Calculated properties

β-Y2Si2O7 (space group C2/m), +1.5% biaxial strain in the (100) plane by DFT-r2SCAN => lattice parameter along the a axis 6.818 Å, b 9.126 Å, lattice constant c 4.804 Å, density ρ 3.938 g/cm³, average nearest-neighbor distance 1.747 Å, distance from oxygen to the closest atom in its first coordination shell 1.628 Å; vs experiment: Y2Si2O7 (C2/m): a = 6.9, b = 8.98, c = 4.72 Å (on the paper's own axes); unstrained Y2Si2O7 (β, C2/m): density 4.02 g/cm³ (theoretical (X-ray) density)
orthorhombic Al₄PtNi₃ (space group #47) by DFT-r2SCAN (remark: without LO-TO splitting) => maximum zone-center phonon frequency (no LO-TO splitting) 361 cm^-1
CoNiCu (space group P3m1) by DFT-r2SCAN => calculated band-gap energy 0.00 eV
trigonal Al₂ZnAu₂La (space group #164) by DFT-r2SCAN => density ρ 8.958 g/cm³, average nearest-neighbor distance 2.725 Å, lattice parameter along the a axis 4.395 Å, lattice constant c 7.227 Å, avg. NN distance at the Al site (10 neighbors) 2.924 Å
orthorhombic Al₃In₂As₅ (space group #44) by AFQMC => energy of cohesion 3.579 eV per atom
baddeleyite-type TaNO, (010) in-plane biaxial strain of -0.8% by PBE0+SOC => calculated band-gap energy 3.80 eV; vs experiment: unstrained TaNO (P21/c): band gap 2.4 eV
rhombohedral Pb₈S₃Se₄Te (space group #160) by DFT-PBEsol (remark: without LO-TO splitting) => maximum zone-center phonon frequency (no LO-TO splitting) 215 cm^-1
2H-YCuO2 (space group P63/mmc) by DFT-HSE06 => mean atomic volume 15.3 Å³/atom